Calculated properties

NbZn2 (space group Fd-3m) was studied in DFT (PBEsol), where its frequency of the lowest Γ-point optical mode (negative values denote imaginary frequencies) equals 104.7 1/cm. tin dioxide (space group R32, #155) was studied in DFT (PBE), where its frequency of the lowest Γ-point optical mode (negative values denote imaginary frequencies) equals -48.97 1/cm, its average high-frequency dielectric constant equals 2.652, its long-wavelength index of refraction (isotropic average) equals 1.629 and its optical anisotropy Δn (ne − no) equals 0.073. As measured, SnO2 (P42/mnm) has an electronic permittivity of 4.05 (average over crystal directions) and a refractive index of 1.997 (at 589 nm). As measured, SnO2 (cassiterite, P42/mnm) has a size of the birefringence of 0.0973 (at 578 nm, 289 K). Within rigid-ion Morse (force field), O₄SiSn (space group P321, #150) is found to have a frequency of the lowest Γ-point optical mode (negative values denote imaginary frequencies) of -49.24 1/cm. wurtzite ZnO (space group P63mc) was studied in DFT (PBEsol), where its frequency of the lowest Γ-point optical mode (negative values denote imaginary frequencies) equals 94.79 1/cm. zirconia (space group P4₂/nmc, #137) ((001) in-plane biaxial strain of +2%) was studied in DFT (PBE), where its frequency of the lowest Γ-point optical mode (negative values denote imaginary frequencies) equals -27.53 1/cm, its average high-frequency dielectric constant equals 5.534, its long-wavelength index of refraction (isotropic average) equals 2.352 and its optical anisotropy Δn (ne − no) equals -0.207. As measured, ZrO2 (tetragonal, P42/nmc) has a refractive index of 2.05 (film, visible region, approximate). As measured, unstrained ZrO2 (baddeleyite, P21/c) has a size of the birefringence of 0.07 (single crystal, at 589 nm). As measured, unstrained ZrO2 (tetragonal, P42/nmc) has an electronic permittivity of 4.9 (orientation average). antiperovskite BiCa₃N was studied in DFT (PBEsol), where its frequency of the lowest Γ-point optical mode (negative values denote imaginary frequencies) equals 98.01 1/cm. Within DFT (PBEsol), TiSi2-type Al₂Ru ([100] axis strained by +2%, remaining dimensions unchanged) is found to have a frequency of the lowest Γ-point optical mode (negative values denote imaginary frequencies) of 117.8 1/cm. Within DFT (PBEsol), a two-dimensional (2D) nanosheet of MoS₄W (+0.8% uniaxial strain along the shortest lattice vector) is found to have a frequency of the lowest Γ-point optical mode (negative values denote imaginary frequencies) of 144.3 1/cm.